DFT results

Q: What does DFT-PBE give for the (11-20) In<sub>2</sub>CS surface (R3m) (thickness t = 7.7 Å)?
A: The theoretical minimum direct band gap is 0.659 eV.

Task: estimate the DFT-PBE result for Zn2STe (R3m).
Answer: theoretical minimum direct band gap 0.567 eV

Q: What does HSE06@PBE give for the (11-20) sodium yttrium chloride surface (R-3) (thickness t = 10.5 Å)?
A: The theoretical minimum direct band gap is 5.929 eV.

Q: What does HSE06@PBE give for the (11-20) lanthanum lutetium oxide surface (P3m1) (thickness t = 5.6 Å)?
A: The theoretical minimum direct band gap is 4.447 eV.
When LaLuO3 (Pnma) is measured, the optical gap is 5.6 eV (at an unstated temperature, on a single crystal).

Q: What does HSE06@PBE give for Ga<sub>6</sub>TeSe<sub>3</sub>S<sub>2</sub> (Cm)?
A: The theoretical minimum direct band gap is 1.598 eV.

Q: What does DFT-PBE give for the (10-10) B4 magnesia surface (thickness t = 8.6 Å)?
A: The theoretical minimum direct band gap is 2.947 eV.
When bulk MgO (Fm-3m) is measured, the band gap is 7.8 eV.

Q: What does r²SCAN+D3(BJ) give for indium(III) oxide (C2/m)?
A: The theoretical minimum direct band gap is 1.290 eV.
As measured, In2O3 (Ia-3) has an optical gap of 3.7 eV.

Task: estimate the DFT (r2SCAN) result for the (11-20) Li<sub>2</sub>NbBiO<sub>6</sub> surface (R-3) (thickness t = 10.4 Å).
Answer: theoretical minimum direct band gap 1.502 eV